{"compound": "fcc Ir", "method": "revPBE", "polycrystalline shear modulus G [GPa]": 215, "polycrystalline Young's modulus E [GPa]": 533, "isotropic Poisson's ratio": 0.237, "C11 [GPa]": 568, "C12 [GPa]": 223, "C13 [GPa]": 223, "experimental value": "shear modulus 209 GPa (fcc), Young's modulus 530 GPa (fcc, approximate), Poisson's ratio 0.26 (fcc, 293 K), C11 600 GPa (single crystal, 294 K), C12 242 GPa (single crystal, 300 K)"}
{"compound": "brownmillerite-type Co2Sr2O5", "space_group": "Ima2, no. 46", "method": "PBE+D3", "calculated VBM–CBM gap [eV]": 0.00}
{"compound": "CuBaB2O5", "space_group": "C2, no. 5", "method": "HSEsol", "local spin moment on Cu [Bohr magnetons]": 0.74}
{"compound": "cerussite (PbCO3)", "space_group": "Pnma, no. 62", "method": "GGA-PBEsol", "cell volume per atom [Å³ per atom]": 13.3, "experimental value": "volume 13.54 Å³/atom (diffraction)"}